Simulation summary

## CsKAu2F8 (Imm2), on the lattice of CsRbAu2F8
HISS+SOC results
calculated band gap: 5.8 eV

## C3 Ge5 (Cm)
PET-OMat-S (machine-learned potential) results
Voigt–Reuss–Hill shear modulus: 65.17 GPa
VRH Young's modulus: 162.3 GPa
Hill-averaged Poisson ratio: 0.245
longitudinal wave velocity of the polycrystalline aggregate: 5.882 km/s
transverse acoustic velocity v_T in polycrystalline form: 3.417 km/s
Debye temperature derived from elastic moduli: 459.3 K

## Ag1 Cl6 Cs2 Ir1 (P-3m1)
PET-OMAD-S (machine-learned potential) results
minimum optical phonon frequency ω_min at the Γ point (imaginary modes negative): 39.83 1/cm

## zinc blende cadmium sulfide, +2% uniaxial strain along [001], other dimensions held
r2SCAN+D3(BJ) results
strain-induced change in total energy: 1.912 meV per atom
axial stress under uniaxial loading (tensile positive): 1.484 GPa

## stannite-type copper zinc germanium sulfide, -1% biaxial strain in the (001) plane
DFT (r2SCAN) results
remark: without LO-TO splitting
maximum zone-center phonon frequency (no LO-TO splitting): 378 1/cm

## Ca1 K1 O4 Rb1 Sn1 (P2/m)
DFT (PBEsol) results
transverse acoustic velocity v_T in polycrystalline form: 3.233 km/s
Debye temperature derived from elastic moduli: 431.8 K

## Ag1 Li3 O6 Sn2 (P21)
WC results
remark: doubtful: it includes the strain energy of another functional's geometry
formation energy: -1.4 eV/atom

## TiS2 (titanium disulfide) (Pbca)
revM06 results
calculated band gap: 2.7 eV
experiment: TiS2 (P-3m1): band gap = 0.2 eV (approximate, degenerate semiconductor)

## Al1 Cd3 O6 Sc1 (R3m), at 12 GPa
GW (G0W0 from PBEsol) results
calculated band gap: 1.9 eV

## Hf1 Pt1 Se3 Te1 (P3m1), +1.5% biaxial strain in the (0001) plane
r2SCAN+D3(BJ) results
minimum optical phonon frequency ω_min at the Γ point (imaginary modes negative): 21.97 1/cm

## CuAlO2 (Pna21)
DFT (r2SCAN) results
remark: without LO-TO splitting
maximum zone-center phonon frequency (no LO-TO splitting): 830 1/cm
experiment: CuAlO2 (delafossite 3R, R-3m): highest zone-centre phonon = 773 cm⁻¹ (powder, 300 K, Raman spectroscopy)

## GdTmIn (P63/mmc)
DFT (r2SCAN) results
total magnetic moment per atom: 3.0 μB per atom

## full-Heusler MnCo2Ge, -4.5% biaxial strain in the (001) plane, other dimensions held
DFT (PBEsol) results
minimum optical phonon frequency ω_min at the Γ point (imaginary modes negative): 256.7 1/cm

## HfNb3P2 (I4mm)
DFT (PBEsol) results
direction-averaged Drude plasma frequency: 4.432 eV
free-carrier plasma energy in the ab plane: 4.391 eV
Drude plasma frequency for light polarized along c: 4.513 eV
⟨ρλ⟩ (orientational average): 11.48 10⁻¹⁶ Ω m²
basal-plane ρλ: 11.94 10⁻¹⁶ Ω m²
ρλ along the c-axis: 10.65 10⁻¹⁶ Ω m²

## As1 In1 O3 (Pna21)
DFT (r2SCAN) results
volume per atom: 13 Å³ per atom

## chalcopyrite zinc silicon nitride
DFT (PBEsol) results
remark: without LO-TO splitting
maximum zone-center phonon frequency (no LO-TO splitting): 884 1/cm